With PBEsol, we obtain for potassium scandium selenide (KScSe2) in R-3m, rhombohedral a mean atomic volume of 25 Å³ per atom.
With MACE-MPA-0 (machine-learned potential), we obtain for intermetallic Mg3PtCu2 in P4/mmm, tetragonal a mean atomic volume of 16 Å³ per atom.
Calculations on tungsten sulfoselenide (WSeS) in P-6m2, hexagonal (2/2 superlattice) with r²SCAN+D3(BJ) yield a mean atomic volume of 19 Å³ per atom.
With r2SCAN, we obtain for ZrPd2Al in Immm a mean atomic volume of 17 Å³ per atom.
Calculations on Ni2LiIO6 in R3, rhombohedral with r²SCAN+rVV10 yield a mean atomic volume of 10 Å³ per atom.
Calculations on GaAl4P2As3 in I-4m2 (+0.75% uniaxial strain along [110]) with PET-OMat-S (machine-learned potential) yield a mean atomic volume of 23 Å³ per atom.
Calculations on barium copper aluminum sulfide (BaCu2AlS4) in I-42m, tetragonal with HSE06 yield a mean atomic volume of 21 Å³ per atom.
With LDA, we obtain for Ca3PI3 in Pmm2, orthorhombic a mean atomic volume of 37 Å³ per atom. Experimentally, Ca3PI3 (I4132) has a volume of 33.35 Å³/atom (diffraction).
Calculations on TiCuZnAl in Pmmm with LDA yield a mean atomic volume of 13 Å³ per atom.
With rVV10, we obtain for intermetallic TaPd2 in Immm, orthorhombic a mean atomic volume of 16 Å³ per atom. Measurements on TaPd2 (Immm) find a volume of 15.36 Å³/atom (diffraction).
Calculations on barium nickel phosphide (BaNi2P2) in I4/mmm, tetragonal ((001) biaxial strain, ε = +2.4%) with r2SCAN yield a mean atomic volume of 19 Å³ per atom.
Calculations on LaCuAs2 in R-3m with PET-MAD-S 1.6 (machine-learned potential) yield a mean atomic volume of 21 Å³ per atom.
Calculations on post-perovskite magnesium metagermanate ((010) biaxial strain, ε = +1%) with rigid-ion Morse (force field) yield a mean atomic volume of 10 Å³ per atom. When unstrained MgGeO3 (C2/c) is measured, the volume is 10.88 Å³/atom (293 K, diffraction).
With LDA, we obtain for cesium potassium sulfide (CsKS) in P42/mmc, tetragonal a mean atomic volume of 36 Å³ per atom.
With MACE-MPA-0 (machine-learned potential), we obtain for intermetallic Zn9Li in P4/mmm, tetragonal a mean atomic volume of 15 Å³ per atom.
With HSE06, we obtain for strontium gold phosphide (SrAu4P2) in R-3m, rhombohedral a mean atomic volume of 20 Å³ per atom.
Calculations on intermetallic MgTaIrZn in F-43m, cubic with optB88-vdW yield a mean atomic volume of 16 Å³ per atom.
Calculations on HgPbSSe in P3m1, trigonal with r2SCAN yield a mean atomic volume of 29 Å³ per atom.
Calculations on magnesium beryllium cadmium telluride (Mg2BeCd3Te6) in P3m1, trigonal with PBEsol yield a mean atomic volume of 32 Å³ per atom.
With PET-OMat-S (machine-learned potential), we obtain for AuRhCuZn in F-43m a mean atomic volume of 14 Å³ per atom.
Calculations on beta-titanium tribromide with r²SCAN+D3(BJ) yield a mean atomic volume of 28 Å³ per atom. In the lab, TiBr3 (R-3) shows a volume of 28.21 Å³/atom (diffraction).
Calculations on Ga2In2PNAs2 in Pm, monoclinic with MS1 yield a mean atomic volume of 22 Å³ per atom.
With rev-vdW-DF2, we obtain for niobium tungsten boride (Nb2WB6) in R-3m, rhombohedral a mean atomic volume of 9 Å³ per atom.
With PBEsol, we obtain for scandium aluminum nitride (Sc3AlN4) in Pmmn, orthorhombic a mean atomic volume of 10 Å³ per atom.
Calculations on PtZrS3Te in P3m1, trigonal with r²SCAN+D3(BJ) yield a mean atomic volume of 23 Å³ per atom.
Calculations on PbBe3S3Se in P3m1, trigonal with SevenNet-0+D3(BJ) (machine-learned potential) yield a mean atomic volume of 18 Å³ per atom.
With HSE06, we obtain for Hf3TiPd2 in P4mm (-1.6% biaxial strain in the (001) plane) a mean atomic volume of 18 Å³ per atom.
Calculations on Cd4SiGeO8 in F-43m, cubic with r2SCAN yield a mean atomic volume of 12 Å³ per atom.
With HSE06, we obtain for K3VO4 in Imm2 a mean atomic volume of 20 Å³ per atom. When K3VO4 (I-42m) is measured, the volume is 17.82 Å³/atom (diffraction).
With PET-OMAD-S (machine-learned potential), we obtain for YInGaAlP4 in Pm a mean atomic volume of 24 Å³ per atom.
Calculations on intermetallic HfNiCuIn in F-43m, cubic with r²SCAN+rVV10 yield a mean atomic volume of 15 Å³ per atom.
Calculations on Cd2SeTe in P3m1, trigonal with r²SCAN+D3(BJ) yield a mean atomic volume of 31 Å³ per atom.